DFT results

zinc-blende gallium(III) phosphide; revPBE; volume: 21.7 Å³/atom; vs measured: volume 20.24 Å³/atom (diffraction)
cubic ZnCdIn4O8 in F-43m, no. 216; r2SCAN; computed band gap: 1.50 eV
KB3H3 in Fm-3m; PBE0@PBE; computed widest gap near the Fermi level: 6.720 eV; computed gap between filled and empty levels: 6.720 eV
monoclinic YSc2Al3N6 in C2, no. 5, neutral H interstitial (H(i)), 36 atoms per supercell, pure elements as reference; PBEsol; defect formation energy: 1.33 eV
hexagonal NbWO4 in P-6m2, no. 187, Bi-for-Nb substitution (Bi(Nb)), 1-in-4 replacement; LDA; density of states within about 0.4 eV of the Fermi level: 0.073 states/eV per atom
trigonal Ti3Ta3Al2C4 in P3m1, no. 156, vanadium-for-Ti substitution (site 1 of 3), 16.7% V doping; PBEsol; density of states within about 0.4 eV of the Fermi level: 0.372 states/eV per atom
monoclinic ZrPt3Si4 in Pm, no. 6, (001) biaxial strain ε∥ = -3%, ordered-cell indexing; PBE; density of states within about 0.4 eV of the Fermi level: 0.468 states/eV per atom
hexagonal ZrMoN2 in P-6m2, no. 187, (11-20)-oriented surface, 4.5 Å thick layer; PBE; surface energy: 1.52 J/m2
orthorhombic Cs2Rb2Cl3Br in Pmm2, no. 25, neutral Cs vacancy (V(Cs)) (site 2 of 2), biaxially strained by +0.8% in the (100) plane (tetragonal {110}), cell of 32 atoms; LDA (remark: doubtful: the moment doesn't fit the electron count, so bands are partly filled on this k-mesh); net spin moment of the cell: 0.750 μB; largest spin moment on one atom: 0.096 μB
rhombohedral NiCoSi4 in R-3m, no. 166, (11-20)-oriented surface, 5.7 Å thick layer; PBE; surface energy: 1.57 J/m2
InBi in P4/nmm; AM05 (remark: doubtful); density of states within about 0.2 eV of the Fermi level: 0.289 states/eV per atom
Cd2ZnO3 in C2/m; MACE-MPA-0 (machine-learned potential); bulk modulus: 135 GPa